MnWSe4 (P2/c) by r²SCAN -> magnetic moment 0.46 μB/atom
Zn₃Si₂GeP₆ (C2) by r²SCAN -> lattice constant a 12.15 Å, lattice constant b 5.300 Å, lattice constant c 7.613 Å, density 3.683 g/cm³, mean distance to the nearest neighbour 2.297 Å, β of the conventional cell 110.0 °
SbB₃N₄ (Cm) by rev-vdW-DF2 (remark: doubtful: the gap is so narrow that the bands may be crossed or inverted) -> computed smallest direct gap 0.431 eV
Sc4Tl4Te7Se (R3m) by PET-OMAD-S (machine-learned potential) -> elastic constant C44 20.28 GPa, Poisson's ratio (Hill average) 0.290, longitudinal speed of sound in a polycrystal 2.968 km/s, transverse speed of sound in a polycrystal 1.614 km/s, elastic Debye temperature 173.3 K
ZnLi₂Si (F-43m) by vdW-DF-cx -> lowest optical phonon at the zone centre (negative if imaginary) 191.5 cm⁻¹
Ge₂SiN₄ (I-42d), under uniaxial strain of +2% in the [001] direction by r²SCAN -> computed smallest direct gap 3.221 eV
MnS₂ (Fmm2) by r²SCAN+D3(BJ) -> magnetic moment 0.70 μB/atom
CoFeSc (Imma) by GAM -> magnetic moment 1.06 μB/atom
Zn₄CoY (F-43m) by HSE -> volume 15.5 Å³/atom
Ni₂Co₃ (P-3m1) by EAM (force field) -> shear modulus (Hill average) 69.87 GPa, Young's modulus (Hill average) 184.9 GPa, elastic constant C11 280.9 GPa, elastic constant C12 150.2 GPa, elastic constant C13 101.3 GPa, elastic constant C33 305.4 GPa
Ag₃ScAs₂O₈ (C2/m), (100) biaxial strain, ε = +1.6% by r²SCAN -> volume 13.6 Å³/atom
InSeBr (P3m1) by TASK (remark: doubtful) -> hole mass (harmonic mean over directions) 0.548 m_e
MgB2GeO6 (R-3) by GGA-PBEsol -> electron effective mass 1.05 m_e
fcc Kr (Fm-3m) by HSE06+D3 -> computed smallest direct gap 8.646 eV [measured: band gap 11.6 eV (solid, single crystal)]
ordered MnSe₀.₂Te₀.₈ (I-4m2) by GGA-PBEsol (remark: not the ground state) -> density of states within about 0.2 eV of the Fermi level 0.578 states/eV per atom, spin polarisation near the Fermi level -54.67 %, shear modulus (Hill average) 10.10 GPa, Young's modulus (Hill average) 27.63 GPa, elastic constant C11 51.08 GPa, elastic constant C12 22.68 GPa
pyrite-type PdSe₂ by BEEF-vdW -> longitudinal speed of sound in a polycrystal 3.650 km/s, transverse speed of sound in a polycrystal 1.427 km/s, elastic Debye temperature 173.9 K
Cd₄GeTe₅ (R-3m), lattice fixed to that of Cd₄SnTe₅ by GGA-PBEsol -> density of states within about 0.2 eV of the Fermi level 0.307 states/eV per atom
In2Au2Sn (P3m1) by HSE (remark: doubtful) -> density of states within about 0.2 eV of the Fermi level 0.344 states/eV per atom
LaGaAsBi (C222₁), at 1 GPa by r²SCAN -> lattice constant a 4.286 Å, lattice constant b 22.80 Å, lattice constant c 4.310 Å, density 7.769 g/cm³, mean distance to the nearest neighbour 2.864 Å, shortest distance from La to its first shell of neighbours 3.207 Å
Hf3SiO (Cmcm) by HSE -> density of states within about 0.2 eV of the Fermi level 0.200 states/eV per atom
Pt₃VSe₄Te₄ (P3m1), NM calculation by DFT-LDA -> density of states within about 0.4 eV of the Fermi level 0.532 states/eV per atom
AuAsSe (P2₁/m), at 1.5 GPa by GGA-PBEsol -> volume 19.7 Å³/atom
Co₃WSi₅ (I-4m2), +1.6% equibiaxial strain in (001), other strain components zero by PET-MAD-S 1.6 (machine-learned potential) -> energy relative to the unstrained cell 7.984 meV/atom, mean in-plane stress, positive in tension 5.846 GPa
C₄Cl₆Ge₂O₄Ru (P2₁/c), at 2 GPa by HSE06+D3 -> volume 19.7 Å³/atom [measured: C4Cl6Ge2O4Ru (P21/c) at ambient pressure: volume 22.58 Å³/atom (diffraction)]